First-principles data

At the TASK level, Ti<sub>6</sub>TaNb (space group Pmm2) ((1,1) superlattice) shows an average DOS within approximately ±0.4 eV of the Fermi level of 1.102 states/eV per atom.
At the DFT-PBEsol level, MgZnPb<sub>2</sub>Bi<sub>4</sub> (space group P4/mmm) ((2,2) superlattice) shows an average DOS within approximately ±0.4 eV of the Fermi level of 0.521 states/eV per atom.
At the rMS-RPBEl level, RuPtCuAl3 (space group Cmmm) (1 + 1 superlattice) shows an average DOS within approximately ±0.4 eV of the Fermi level of 0.357 states/eV per atom.
According to DFT-PBEsol, LiSmTeSe (space group R3m) (1 + 1 superlattice) has an average DOS within approximately ±0.4 eV of the Fermi level of 2.046 states/eV per atom, a spin polarization around the Fermi energy of 89.41 % and a largest local spin magnetic moment μ<sub>spin</sub> of 5.255 μB.
According to DFT (r2SCAN), Os4Ga (space group I4/m) has an average DOS within approximately ±0.4 eV of the Fermi level of 0.925 states/eV per atom.
According to DFT (LDA), rock-salt TiN has an average DOS within approximately ±0.4 eV of the Fermi level of 0.422 states/eV per atom.
At the r²SCAN+D3(BJ) level, AgCu<sub>3</sub>Au<sub>3</sub>In (space group P-6m2) ((1,1) superlattice) (remark: doubtful: the k-mesh, or the interpolation on it, may be too coarse) shows an average DOS within approximately ±0.4 eV of the Fermi level of 0.249 states/eV per atom.
At the optB88-vdW level, CeCuSi (space group P6<sub>3</sub>/mmc) shows an average DOS within approximately ±0.4 eV of the Fermi level of 2.571 states/eV per atom, a spin polarization around the Fermi energy of 54.29 % and a largest local spin magnetic moment μ<sub>spin</sub> of 0.696 μB. In experiments on CeCuSi (P63/mmc), the ordered moment is 1.25 μB (polycrystal, for Ce, 2.5 K, neutron powder diffraction).
According to DFT-PBEsol, Pt<sub>6</sub>AgAu (space group P4/mmm) ((3,3) superlattice) has an average DOS within approximately ±0.4 eV of the Fermi level of 1.009 states/eV per atom.
At the DFT-PBEsol level, NbMoCN (space group P-3m1) ((2,2) superlattice) shows an average DOS within approximately ±0.4 eV of the Fermi level of 0.527 states/eV per atom.
According to MS1, Ir<sub>2</sub>PtNi (space group I-4m2) has an average DOS within approximately ±0.4 eV of the Fermi level of 1.107 states/eV per atom.
At the DFT (r2SCAN) level, NbS (space group P-6m2) shows an average DOS within approximately ±0.4 eV of the Fermi level of 0.577 states/eV per atom.
At the rMS-RPBEl level, NaTmSe2 (space group R-3m) shows an average DOS within approximately ±0.4 eV of the Fermi level of 0.879 states/eV per atom, a spin polarization around the Fermi energy of -80.47 % and a largest local spin magnetic moment μ<sub>spin</sub> of 1.715 μB.
At the DFT-PBEsol level, TiPtPdAu (space group I-4m2) shows an average DOS within approximately ±0.4 eV of the Fermi level of 0.450 states/eV per atom.
According to DFT-PBEsol, Rh<sub>2</sub>AlIn (space group R-3m) ((4,4) superlattice) has an average DOS within approximately ±0.4 eV of the Fermi level of 0.405 states/eV per atom.
According to DFT-PBEsol, Zr6Al2BC (space group Fm-3m) (1 + 1 superlattice) (remark: doubtful: the average over energy may be far from the value at the Fermi level itself, and can even change the other way) has an average DOS within approximately ±0.4 eV of the Fermi level of 0.483 states/eV per atom.
According to MN12-SX, YPtPdIn (space group P63mc) has an average DOS within approximately ±0.4 eV of the Fermi level of 0.452 states/eV per atom.
According to DFT-PBEsol, HfTiCu<sub>3</sub> (space group P4mm) ((1,1) superlattice) has an average DOS within approximately ±0.4 eV of the Fermi level of 0.515 states/eV per atom, a spin polarization around the Fermi energy of 1.98 % and a largest local spin magnetic moment μ<sub>spin</sub> of 0.205 μB.
According to TASK, NbMoSe<sub>4</sub> (space group R3m) ((1,1) superlattice) has an average DOS within approximately ±0.4 eV of the Fermi level of 0.373 states/eV per atom.
At the WC level, Ca4LaLuGe2N2 (space group P4/mmm) (1 + 1 superlattice) shows an average DOS within approximately ±0.4 eV of the Fermi level of 0.088 states/eV per atom.
According to DFT (LDA), Ga<sub>2</sub>GeTe (space group R-3m) has an average DOS within approximately ±0.4 eV of the Fermi level of 0.477 states/eV per atom.
According to BEEF-vdW, HfZrTiN (space group Cm) (2 + 2 superlattice) has an average DOS within approximately ±0.4 eV of the Fermi level of 0.754 states/eV per atom.
At the DFT-PBEsol level, LaCoCuSi<sub>2</sub> (space group P4/nmm) shows an average DOS within approximately ±0.4 eV of the Fermi level of 0.656 states/eV per atom.
At the DFT-PBEsol level, Fe3CoPdPt (space group P2/m) (1 + 1 superlattice) shows an average DOS within approximately ±0.4 eV of the Fermi level of 0.729 states/eV per atom, a spin polarization around the Fermi energy of -37.96 % and a largest local spin magnetic moment μ<sub>spin</sub> of 2.807 μB.
At the rev-vdW-DF2 level, TaS<sub>2</sub> (space group R-3m) shows an average DOS within approximately ±0.4 eV of the Fermi level of 0.460 states/eV per atom.
At the DFT (LDA) level, W<sub>2</sub>B (space group I4/mcm) shows an average DOS within approximately ±0.4 eV of the Fermi level of 0.554 states/eV per atom.
According to DFT-PBEsol, ZrTiGe<sub>4</sub> (space group F222) ((1,1) superlattice) has an average DOS within approximately ±0.4 eV of the Fermi level of 0.366 states/eV per atom.
At the DFT (r2SCAN) level, ZrNi<sub>2</sub>Ge<sub>2</sub> (space group I4/mmm) shows an average DOS within approximately ±0.4 eV of the Fermi level of 0.615 states/eV per atom.
At the DFT (LDA) level, Zr<sub>2</sub>WGe<sub>2</sub> (space group P4/mbm) shows an average DOS within approximately ±0.4 eV of the Fermi level of 0.372 states/eV per atom.
According to mBEEF, TiNi4 (space group R-3m) has an average DOS within approximately ±0.4 eV of the Fermi level of 1.082 states/eV per atom, a spin polarization around the Fermi energy of -43.33 % and a largest local spin magnetic moment μ<sub>spin</sub> of 0.794 μB.
According to WC, Co<sub>2</sub>Ni<sub>2</sub>In<sub>2</sub>BiSb (space group Pm) ((1,1) superlattice) has an average DOS within approximately ±0.4 eV of the Fermi level of 0.767 states/eV per atom.
At the hybrid DFT (HSE06) level, HfLi<sub>2</sub>AgAuHg (space group Pc) ((2,2) superlattice) shows an average DOS within approximately ±0.4 eV of the Fermi level of 0.315 states/eV per atom.